Simulation summary

Crystal & Symmetry & Theory & Result & observed \\
\hline
Sr$_{2}$AgAl$_{3}$ & No. 8 & r²SCAN & electrons per atom (filled shells, Ag 4d) 9.8; band centre from the Fermi level (filled shells, Ag 4d) -5.03 eV; electrons per atom (filled shells, Al 3p) 2.7; band centre from the Fermi level (filled shells, Al 3p) -2.08 eV & - \\
UBi2 & P4/nmm & HSE & computed band gap 0.0 eV & band gap = 0 eV (a metal, no gap) \\
Ba$_{8}$AgAu$_{3}$ & No. 166 & r2SCAN+rVV10 & nearest neighbours (Ba–Au) 3.25 Å; nearest neighbours (Ba–Ag) 3.31 Å & - \\
Ti$_{3}$WRu$_{2}$ & No. 123 & r²SCAN & volume 15 Å³ per atom & - \\